Calculated properties

Task: estimate the DFT-r2SCAN result for LaRu3B2 (P6/mmm).
Answer: density of states within about 0.2 eV of the Fermi energy 0.664 states/eV per atom

Q: What does SevenNet-l3i5 (machine-learned potential) give for trigonal Ni8AuInSn2 (P3m1)?
A: The atomic volume is 13.9 Å³/atom.

Task: estimate the r²SCAN-L result for AlB2-type molybdenum diboride.
Answer: atomic volume 8.8 Å³/atom
Experimentally, it has a volume of 8.36 Å³/atom (diffraction).

Q: What does DFT-PBEsol give for cubic Ba2PbTiO6 (Fm-3m) ((001) biaxial strain, ε = +1%) (remark: doubtful)?
A: The hole effective mass (harmonic mean over directions) is 1.189 m_e.

Task: estimate the DFT-PBEsol result for orthorhombic ZrCuAl (Imma).
Answer: density of states within about 0.2 eV of the Fermi energy 0.935 states/eV per atom, spin polarization ratio near the Fermi energy -3.99 % and highest spin moment of any atom 0.394 Bohr magnetons

Task: estimate the rev-vdW-DF2 result for SO2 (P21).
Answer: atomic volume 17.7 Å³/atom
When SO2 (Aea2) is measured, the volume is 18.45 Å³/atom (143 K, diffraction).

Q: What does DFT (LDA) give for tetragonal HfNiSiAs (P4/nmm)?
A: The density of states within about 0.2 eV of the Fermi energy is 0.779 states/eV per atom, the highest spin moment of any atom is 0.000 Bohr magnetons and the spin polarization ratio near the Fermi energy is -13.67 %.

Q: What does DFT-PBEsol give for tetragonal SnGe4Se3Te2 (I4mm)?
A: The calculated lowest direct band-gap energy E_dir is 0.302 eV.

Q: What does DFT-PBEsol give for orthorhombic Ca2PtAu (Amm2) (uniaxially strained by +2.4% along [100], zero transverse strain) (remark: without LO-TO splitting)?
A: The top zone-centre optical mode is 203 1/cm.

Q: What does DFT-HSE06 give for trigonal CdSbAs (P3m1)?
A: The calculated bandgap is 0.00 eV.

Q: What does DFT-r2SCAN give for orthorhombic Cs2ZnSi (Cmcm) ((001) biaxial strain, ε = -3%)?
A: The hole effective mass (harmonic mean over directions) is 0.520 m_e, the energy relative to the unstrained structure is 6.333 meV per atom and the average in-plane stress (tensile positive) is -0.946 GPa.

Task: estimate the DFT-r2SCAN result for LuMn2Sn2 (I4/mmm) (-1.5% biaxial strain in the (100) plane) (remark: not the ground state).
Answer: net magnetization 0.00 μ_B/atom

Q: What does DFT-r2SCAN give for tetragonal BaLaN (P4/nmm)?
A: The ΔHf is -0.91 eV per atom.

Task: estimate the DFT-r2SCAN result for monoclinic HfNbCoSi2 (C2/m).
Answer: ΔHf -0.76 eV per atom

Task: estimate the MVS result for tetragonal W2Fe6SiGe3 (I4mm).
Answer: density of states within about 0.4 eV of the Fermi energy 0.642 states/eV per atom

Q: What does PET-OMAD-S (machine-learned potential) give for rhombohedral InB3N4 (R3m)?
A: The elastic tensor component C44 is 131.3 GPa, the νH is 0.259, the longitudinal sound velocity vl (polycrystalline) is 9.154 km s⁻¹, the S-wave velocity of the polycrystalline material is 5.220 km s⁻¹ and the Debye temperature derived from elastic moduli is 868.6 K.